Simulation summary

Formula	Space group	System	measured	Theory	Remark	Result
AlInN2	R-3m, rhombohedral	+0.75% [0001] uniaxial strain	Al0.5In0.5N (alloy, wurtzite, P63mc): optical gap = 2.56 eV (film, sputtered on sapphire, degenerate n-type 10^20-10^21 cm-3, Burstein-Moss shifted)	GW (G0W0@PBEsol)	-	calculated band gap 3.11 eV
1T-SnSe2	P-3m1	+2% uniaxial strain along [1-100], other dimensions held	-	PBE+D3(BJ)	without LO-TO splitting	top optical phonon 236 cm⁻¹
Mg4ZnO5	R-3m	-	-	vdW-DF	-	mean electron mass 0.39 electron masses
MgZnO2	P4/mmm, tetragonal	(001) biaxial strain, ε = +0.75%	MgZnO2 (alloy, P63mc): band gap = 4.5 eV (film)	HSE06@PBE	-	calculated band gap 3.39 eV
silver sulfobromide (Ag3SBr)	R3, rhombohedral	-	-	PBEsol	doubtful	static permittivity 14.1
Ge2Sc2Te5	P-3m1, trigonal	-	-	GLLB-SC	-	calculated smallest direct gap 1.203 eV
Tl3RuF6	Fm-3m, cubic	-	-	SevenNet-l3i5 (machine-learned potential)	-	lowest optical phonon at the zone centre (negative if imaginary) -79.41 cm⁻¹
PbSiC2	P3m1, trigonal	(10-10) biaxial strain, ε = -0.5%	-	PW91	-	energy relative to the unstrained cell 0.722 meV/atom; mean in-plane stress, positive in tension -1.594 GPa
IrPdSi2	Pmn21	-1.5% biaxial strain in the (001) plane	-	PBE	-	density of states within about 0.2 eV of the Fermi level 0.189 states/eV per atom; energy relative to the unstrained cell 6.923 meV/atom; mean in-plane stress, positive in tension -5.077 GPa
caesium auride (CsAu)	Pm-3m, cubic	-	band gap = 2.5 eV	LDA	-	calculated band gap 0.63 eV
moly disulfide (MoS2)	-	two-dimensional structure	-	rev-vdW-DF2	-	electron affinity 4.40 eV
SnCdZn2O4	Pm, monoclinic	-	-	SCAN	-	calculated smallest direct gap 1.653 eV
Fe2RuPd2Ni3	Pmm2	-	-	PBE	doubtful	density of states within about 0.2 eV of the Fermi level 1.075 states/eV per atom
SnSi4C5	P3m1, trigonal	-	-	PBEsol	-	lattice constant a 3.176 Å; lattice constant c 13.06 Å; density 4.239 g/cm³; mean distance to the nearest neighbour 1.901 Å; shortest distance from Si to its first shell of neighbours 1.843 Å; longest distance from Si to its first shell of neighbours 1.933 Å
PdAu	Pm-3m, cubic	-	-	PBEsol	-	density 15.96 g/cm³; mean distance to the nearest neighbour 2.737 Å; lattice constant a 3.160 Å; mean distance from the Au site to its 8 nearest neighbours 2.737 Å
Si2Mo2CN	Cmmm	-	-	PBEsol	-	volume 11.5 Å³ per atom
GaAl2As3	P3m1, trigonal	(0001) biaxial strain, ε = -1.2%	-	r2SCAN	-	volume 22.5 Å³ per atom
Na2OsBr6	Fm-3m, cubic	-	-	r2SCAN	-	net moment 0.22 μB per atom
SnGeO4	Cmmm, orthorhombic	-	-	CHGNet 0.3.0 (machine-learned potential)	-	volume 11.2 Å³ per atom
FeNi2Ge	P4/mmm, tetragonal	(001)-plane biaxial strain: +2%, cell clamped out of plane	-	SevenNet-0 (machine-learned potential)	not the ground state	energy relative to the unstrained cell 7.202 meV/atom; mean in-plane stress, positive in tension 4.745 GPa
PtCo3GeSi3	Pm, monoclinic	-	-	MACE-MPA-0 (machine-learned potential)	-	shear modulus (Hill average) 84.00 GPa; Young's modulus (Hill average) 217.8 GPa; Poisson's ratio (Hill average) 0.296; longitudinal speed of sound in a polycrystal 5.860 km/s; transverse speed of sound in a polycrystal 3.152 km/s; elastic Debye temperature 445.8 K
Mo3SnS8	Imm2, orthorhombic	(010) biaxial strain, ε = +0.75%	-	PBE+D3(BJ)	-	volume 18.8 Å³ per atom
GaSc2AlB2N6	Cm, monoclinic	-1% [100] uniaxial strain	-	PET-MAD-S 1.6 (machine-learned potential)	-	volume 10.2 Å³ per atom
In3AsSb2	Imm2, orthorhombic	-	-	revPBE+D3(BJ)	-	calculated band gap 0.00 eV
Zr2Si3C3Sn2	R3m	-	-	MACE-MPA-0 (machine-learned potential)	-	lowest optical phonon at the zone centre (negative if imaginary) -47.46 cm⁻¹
MoCrSe6	Fm-3m	on the lattice of MoCrS6	-	LDA	-	density of states within about 0.2 eV of the Fermi level 0.779 states/eV per atom; spin polarisation near the Fermi level 10.87 %; largest spin moment on one atom 1.067 μB
WS2	P21/c	-1% uniaxial strain along [001]	-	AM05	-	density of states within about 0.4 eV of the Fermi level 0.245 states/eV per atom; energy relative to the unstrained cell 0.842 meV/atom; uniaxial stress, positive in tension -1.938 GPa
YScSi2O7	C2, monoclinic	-	-	SevenNet-0 (machine-learned potential)	-	energy of formation -3.24 eV per atom
ZrTiS3Se	P3m1, trigonal	+2% [11-20] uniaxial strain	-	r2SCAN+D3(BJ)	-	calculated smallest direct gap 0.179 eV
chalcopyrite silver aluminium diselenide	-	(100)-plane biaxial strain: -4.5%, cell clamped out of plane	-	PET-OMAD-S+D3(BJ) (machine-learned potential)	-	lowest optical phonon at the zone centre (negative if imaginary) -47.83 cm⁻¹
Cd4HgTe5	Imm2, orthorhombic	+1.5% strain along [100], no Poisson relaxation	-	PBEsol	-	energy relative to the unstrained cell 1.290 meV/atom; uniaxial stress, positive in tension 0.943 GPa
YInGa2O6	R3	-	-	PBEsol	-	volume 11.2 Å³ per atom